DFT results

Compound  Space group  System  Theory  Remark  Result  measured
ordered Ga$_{0.5}$Al$_{1.5}$O$_3$  Pm, No. 6  -  DFT-PBE  -  electron effective mass 0.33 m₀  -
SrCaCo$_2$O$_4$  I4/mmm, No. 139  -  RPBE  -  magnetic moment 0.5 Bohr magnetons per atom  -
Al$_3$Au  Pm$\bar{3}$m, No. 221  -  EAM (force field)  without LO-TO splitting  highest optical phonon frequency at Γ 263 cm-1  -
cuprite (Cu$_2$O)  -  +4.5% isotropic strain within the (001) plane  DFT-PBEsol  -  energy relative to the unstrained structure 7.522 meV per atom  -
NaLiBi$_2$F$_{12}$  R$\bar{3}$m, No. 166  -  SevenNet-0 (machine-learned potential)  without LO-TO splitting  highest optical phonon frequency at Γ 552 cm-1  -
MoCoCu$_2$  Amm2, No. 38  +2% [100] uniaxial strain  DFT-PBE  -  N(E) within ~0.2 eV of E$_F$ 0.848 states/eV per atom; spin polarization near the Fermi level -20.33 %; highest spin magnetic moment among all atomic sites 0.556 μ_B; energy relative to the unstrained structure 3.746 meV per atom; uniaxial normal stress (compression negative) 4.936 GPa  -
MnFePtCo  P4mm, No. 99  +1.2% isotropic strain within the (100) plane  DFT-PBEsol  doubtful  N(E) within ~0.4 eV of E$_F$ 0.960 states/eV per atom; highest spin magnetic moment among all atomic sites 3.192 μ_B; energy relative to the unstrained structure 3.631 meV per atom; average of the two in-plane principal stresses (tension taken as positive) 4.000 GPa  -
Ti$_2$Ag  I4/mmm, No. 139  in the Zr$_2$Ag lattice  DFT-r2SCAN  doubtful  N(E) within ~0.2 eV of E$_F$ 0.606 states/eV per atom  -
TaW4Ge3Si7  Cm  -  DFT-PBEsol  -  mass density 10.52 g/cm3; mean nearest-neighbor separation 2.616 Å; unit-cell edge length a 20.02 Å; b 4.587 Å; c-axis lattice parameter 4.605 Å; β (conventional cell) 96.41 °  -
Ag  Im-3m  -  EAM (force field)  -  mean atomic volume 18 Å³/atom  Ag (Fm-3m): volume 16.87 Å³/atom (diffraction)
CaHfCd$_4$Sb$_4$  P2/m, No. 10  -  RPBE  -  mean atomic volume 29 Å³/atom  -
WReS$_4$  P$\bar{6}$m2, No. 187  in the WReSe$_4$ lattice  DFT (LDA)  -  N(E) within ~0.2 eV of E$_F$ 0.453 states/eV per atom  -
In$_4$AlP$_2$Sb$_3$  R3m, No. 160  +1.5% isotropic strain within the (0001) plane  DFT-PBEsol  -  mean atomic volume 30 Å³/atom  -
CaMgPt$_3$O$_8$  R3m, No. 160  -  DFT-PBE  doubtful  directional harmonic mean hole mass ⟨1/m$_h$*⟩⁻¹ 5.287 m₀  -
LaMg$_2$  Fd$\bar{3}$m, No. 227  in the LaAl$_2$ lattice  DFT-r2SCAN  -  N(E) within ~0.2 eV of E$_F$ 0.568 states/eV per atom  -
In$_3$B$_5$N$_8$  P3m1, No. 156  -  DFT (LDA)  -  N(E) within ~0.4 eV of E$_F$ 0.252 states/eV per atom  -
In$_3$Te$_2$S  I4/mmm, No. 139  -  DFT (LDA)  doubtful: it includes the strain energy of another functional's geometry  heat of formation -0.4 eV atom⁻¹  -
YGa$_2$AlN$_4$  P2/m, No. 10  -  PET-OMAD-S (machine-learned potential)  -  mean atomic volume 10 Å³/atom  -
SnSi$_2$O$_6$  C2, No. 5  -  DFT-HSE06  -  computed direct band gap 5.442 eV  -
CdZnSSe  P3m1, No. 156  -1% isotropic strain within the (0001) plane  HSE06@PBE  -  computed electronic band gap 1.3 eV  Cd0.5Zn0.5S0.5Se0.5 (wurtzite, P63mc): band gap 2.45 eV (film, 300 K, optical transmission)
RbCoGaF$_6$  Imma, No. 74  -  PBE+U  -  magnetic moment 0.0 Bohr magnetons per atom  -
In$_2$AlPAs$_2$  Cm, No. 8  -0.8% [010] uniaxial strain  DFT (LDA)  -  computed electronic band gap 0.6 eV  -
ordered TiSi$_{0.875}$Ge$_{0.125}$  P2/m, No. 10  -  PET-OMAD-S (machine-learned potential)  doubtful  bulk elastic modulus 131 GPa  -
SnMoS$_4$  P2$_1$/m, No. 11  -  vdW-DF-C09  -  N(E) within ~0.4 eV of E$_F$ 0.265 states/eV per atom  -